{"formula": "B2 barium telluride", "xc": "r2SCAN+D3(BJ)", "calculated widest gap near the Fermi level [eV]": 1.149, "calculated gap between filled and empty levels [eV]": 1.149}
{"formula": "trigonal AlB5N6", "sg": "P3m1", "xc": "GW (G0W0 from HSE06)", "calculated widest gap near the Fermi level [eV]": 5.291, "calculated gap between filled and empty levels [eV]": 5.291}
{"formula": "CuCoSnS4", "sg": "Imma", "case": "Fe substituting for Co, 1 in 4", "xc": "HSE06 hybrid DFT", "calculated widest gap near the Fermi level [eV]": 1.223, "calculated gap between filled and empty levels [eV]": 1.223, "net spin moment of the cell [μB]": 1, "largest spin moment on one atom [μB]": 1.269}
{"formula": "monoclinic In3GaSe2S2", "sg": "Pm", "case": "neutral Ga on the In site (next to 1 In, 1 S and 2 Se), supercell of 32 atoms", "xc": "r2SCANh", "calculated widest gap near the Fermi level [eV]": 1.527, "calculated gap between filled and empty levels [eV]": 1.527}
{"formula": "orthorhombic Al4P3As", "sg": "Amm2", "xc": "HSE06 hybrid DFT", "calculated widest gap near the Fermi level [eV]": 2.067, "calculated gap between filled and empty levels [eV]": 2.067}
{"formula": "tetragonal InGaAl2P4", "sg": "I-42m", "case": "neutral P vacancy, supercell of 40 atoms", "xc": "DFT-LDA", "calculated widest gap near the Fermi level [eV]": 1.070, "calculated gap between filled and empty levels [eV]": 0.000}
{"formula": "MgMoN2", "sg": "P63/mmc", "xc": "DFT-LDA", "calculated widest gap near the Fermi level [eV]": 0.744, "calculated gap between filled and empty levels [eV]": 0.744}
{"formula": "triclinic InClBr2", "sg": "P1", "case": "Se dopant on a Cl site (site 2 of 2), on 1 of 8 sublattice sites", "xc": "r2SCAN+D3(BJ)", "calculated widest gap near the Fermi level [eV]": 1.805, "calculated gap between filled and empty levels [eV]": 1.091}
{"formula": "orthorhombic cadmium oxide (CdO)", "sg": "Pmmn", "case": "neutral O vacancy (site 1 of 2), supercell of 24 atoms", "xc": "HSE06 hybrid DFT", "calculated widest gap near the Fermi level [eV]": 0.969, "calculated gap between filled and empty levels [eV]": 0.969, "experiment": "undoped CdO (Fm-3m): optical gap 2.5 eV (direct)"}
{"formula": "orthorhombic copper selenophosphate (Cu3PSe4)", "sg": "Pmn21", "xc": "OFR2", "remark": "doubtful", "calculated widest gap near the Fermi level [eV]": 0.267, "experiment": "band gap 1.35 eV (optical band gap)"}
{"formula": "orthorhombic K2SiAs2", "sg": "Ibam", "case": "S dopant on an As site, on 1 of 12 sublattice sites", "xc": "HSE06 hybrid DFT", "calculated widest gap near the Fermi level [eV]": 1.667, "calculated gap between filled and empty levels [eV]": 0.000}
{"formula": "triclinic Pb3CdSSe3", "sg": "P1", "case": "neutral Cd on the Pb site (site 1 of 3), supercell of 32 atoms", "xc": "DD-RSH-CAM", "calculated widest gap near the Fermi level [eV]": 1.397, "calculated gap between filled and empty levels [eV]": 1.397}
{"formula": "SrSi2-type barium disilicide", "case": "Nb dopant on a Si site, on 1 of 16 sublattice sites", "xc": "HSE06 hybrid DFT", "calculated widest gap near the Fermi level [eV]": 0.669, "calculated gap between filled and empty levels [eV]": 0.669, "net spin moment of the cell [μB]": 3, "largest spin moment on one atom [μB]": 1.720, "experiment": "undoped BaSi2 (orthorhombic): band gap 1.3 eV (polycrystal, resistivity vs temperature)"}
{"formula": "orthorhombic RbKAgP", "sg": "Amm2", "xc": "DD-RSH-CAM", "calculated widest gap near the Fermi level [eV]": 2.224, "calculated gap between filled and empty levels [eV]": 2.224}
{"formula": "beta-selenium dioxide", "case": "Ir dopant on a Se site (site 2 of 2), on 1 of 8 sublattice sites", "xc": "PBEsol0", "calculated widest gap near the Fermi level [eV]": 3.446, "calculated gap between filled and empty levels [eV]": 3.446, "net spin moment of the cell [μB]": 1, "largest spin moment on one atom [μB]": 0.522}
{"formula": "orthorhombic LiTiNO", "sg": "Pmmn", "case": "neutral Li vacancy, supercell of 32 atoms", "xc": "r2SCAN+rVV10", "calculated widest gap near the Fermi level [eV]": 1.539, "calculated gap between filled and empty levels [eV]": 0.000}
{"formula": "In2GaAl5N8", "sg": "Cm", "case": "neutral N vacancy (site 8 of 8), 32-atom cell", "xc": "DFT (PBEsol)", "remark": "doubtful: the moment doesn't fit the electron count, so bands are partly filled on this k-mesh", "calculated widest gap near the Fermi level [eV]": 1.616, "calculated gap between filled and empty levels [eV]": 0.000}
{"formula": "scheelite-type hafnium germanate", "case": "Co dopant on a Ge site, on 1 of 8 sublattice sites", "xc": "HSE06 hybrid DFT", "calculated widest gap near the Fermi level [eV]": 2.271, "calculated gap between filled and empty levels [eV]": 2.093, "net spin moment of the cell [μB]": 5, "largest spin moment on one atom [μB]": 3.277}
{"formula": "rhombohedral silver indium selenide (AgInSe2)", "sg": "R-3m", "xc": "HISS", "calculated widest gap near the Fermi level [eV]": 0.713, "calculated gap between filled and empty levels [eV]": 0.713, "experiment": "AgInSe2 (chalcopyrite, I-42d): band gap 1.23 eV"}
{"formula": "orthorhombic Hf2GeSiO8", "sg": "Cmm2", "xc": "DD-r2SCANH", "calculated widest gap near the Fermi level [eV]": 5.707, "calculated gap between filled and empty levels [eV]": 5.707}
{"formula": "Pb3O4", "sg": "P42/mbc", "case": "Ge substituting for Pb (3-fold site), 1 in 12", "xc": "HSE06 hybrid DFT", "calculated widest gap near the Fermi level [eV]": 1.550, "calculated gap between filled and empty levels [eV]": 1.550, "experiment": "undoped Pb3O4 (P42/mbc): band gap 2.1 eV (powder, optical)"}
{"formula": "orthorhombic zinc silicon nitride", "sg": "Pna21", "case": "Br dopant on a N site (site 1 of 2), dopant: Br, 12.5%", "xc": "HSE06 hybrid DFT", "remark": "doubtful: the cells may differ in a second way, such as a distortion that only some of them made, so their differences needn't come from the stated change", "calculated widest gap near the Fermi level [eV]": 1.808, "calculated gap between filled and empty levels [eV]": 1.778}
{"formula": "cubic LiCu3TiTe4", "sg": "P-43m", "case": "Na dopant on a Li site, on 1 of 4 sublattice sites", "xc": "BEEF-vdW", "calculated widest gap near the Fermi level [eV]": 1.007, "calculated gap between filled and empty levels [eV]": 1.007, "experiment": "undoped LiCu3TiTe4 (P-43m): band gap 1.34 eV (powder, diffuse reflectance)"}
{"formula": "Pb2HgS2I2", "sg": "C2/m", "xc": "HSE06 hybrid DFT", "calculated widest gap near the Fermi level [eV]": 2.845, "calculated gap between filled and empty levels [eV]": 2.845}